{"compound": "LaSi2TaO8", "space_group": "I-4m2", "method": "PBEsol", "unit-cell parameter a [angstrom]": 6.882, "c-axis length [angstrom]": 5.998, "density ρ [g cm⁻³]": 5.892, "average nearest-neighbor distance [angstrom]": 1.751, "average distance from Si to its 4 nearest neighbors [angstrom]": 1.655}
{"compound": "HfZn2Ge", "space_group": "P4/mmm", "system": "neutral C_i center, supercell size: 32 atoms, reference: pure elements", "method": "PBE", "remark": "doubtful: it includes the strain energy of another functional's geometry", "formation enthalpy [eV]": 1.18}
{"compound": "RhPt", "space_group": "P4/mmm", "system": "(110) surface, 9.6 Å film", "method": "PBE", "near-Fermi-level density of states (DOS, window half-width ≈ 0.2 eV) [states/eV per atom]": 1.854}
{"compound": "hexagonal gallium(II) sulfide", "method": "r²SCAN+D3(BJ)", "unit-cell parameter a [angstrom]": 3.579, "c-axis length [angstrom]": 15.55, "density ρ [g cm⁻³]": 3.919, "average nearest-neighbor distance [angstrom]": 2.326, "average interlayer spacing [angstrom]": 7.777, "observed": "a = 3.587, c = 15.504 Å (2H hexagonal (beta), X-ray diffraction), density 3.86 g/cm³ (298 K)"}
{"compound": "In2GaSb2Bi", "space_group": "Imm2", "method": "PBEsol", "formation energy from the elements [eV/atom]": -0.03}
{"compound": "SbScSe2Te", "space_group": "R3m", "method": "HSE06", "calculated energy gap [eV]": 0.75}
{"compound": "alpha-calcium fluoride", "system": "(311) slab, d_slab = 9.7 Å", "method": "PBEsol", "valence band maximum below the vacuum level [eV]": 7.38, "observed": "CaF2 (Fm-3m): ionisation energy 11.96 eV (printed as work function, Fermi energy plus half the gap)"}
{"compound": "Pb3SSeTe", "space_group": "I4mm", "method": "GLLB-SC", "orientationally averaged effective hole mass (harmonic average) [m_0]": 0.171}
{"compound": "wurtzite aluminum phosphide", "space_group": "P63mc", "method": "PBE", "atomic volume [Å³/atom]": 20.9}
{"compound": "zinc-blende GaAs", "space_group": "F-43m", "system": "Te substituting for As, 1 in 16", "method": "PBE+D3", "remark": "doubtful: it includes the strain energy of another functional's geometry", "energy of substitution [eV]": 0.79}
{"compound": "Ge3SSeTe", "space_group": "Cm", "system": "biaxially strained by -1.5% in the (11-20) plane", "method": "PBE", "calculated maximum bandgap in the neighbourhood of the Fermi energy [eV]": 0.343, "calculated E_gap (HOMO-LUMO) [eV]": 0.343}
{"compound": "hexagonal niobium diboride", "system": "Ti_Nb center, on 1 of 8 sublattice sites", "method": "PBEsol", "energy of substitution [eV]": -1.14}